DFT results

LaPd3Ge2 [P6/mmm] by r²SCAN -> volume 19 Å³/atom
Rb₂CuMnCl₆ [I4/mmm, No. 139] by r2SCAN+U+rVV10 -> volume 24 Å³/atom
Mo₅B₃ [I4/mcm, No. 140], NM calculation by r²SCAN -> volume 12 Å³/atom
CsLu₂AuO₄ [P6̄m2, No. 187] by HSE06 -> volume 17 Å³/atom
Lu₆Co₇Ni₅ [R3̄m, No. 166] by r²SCAN -> volume 15 Å³/atom
Cs₂TlBiI₆ [C2/m, No. 12] by r2SCAN+rVV10 -> volume 48 Å³/atom
Ba₂Zn₂GaGe [Pmmn, No. 59] by r²SCAN -> volume 28 Å³/atom
Ru₂As [Pnma, No. 62] by r²SCAN -> volume 14 Å³/atom
FeOCl [Pca21] by r2SCAN+U -> volume 21 Å³/atom; vs experiment: FeOCl (Pmmn): volume 16.47 Å³/atom (diffraction)
Cd4OF6 [P-43m] by r²SCAN -> volume 15 Å³/atom; vs experiment: Cd4OF6 (P42/nmc): volume 13.82 Å³/atom (293 K, diffraction)
Ca₂FeTaO₆ [R3, No. 146] by r2SCAN+U -> volume 12 Å³/atom
Ca₉Mn₇Tc₁₆O₄₈ [R3, No. 146] by r²SCAN -> volume 11 Å³/atom
Mn₆FeAlSi₂ [I4/m, No. 87] by r²SCAN -> volume 12 Å³/atom
Ti₃Ta₂MoB₄ [Amm2, No. 38] by r²SCAN -> volume 12 Å³/atom
Ca₄MnO₅ [Cm, No. 8] by r2SCAN+U -> volume 14 Å³/atom
ordered CuHgSeI₀.₅Br₀.₅ [P2₁, No. 4] by HSE06+D3 -> volume 25 Å³/atom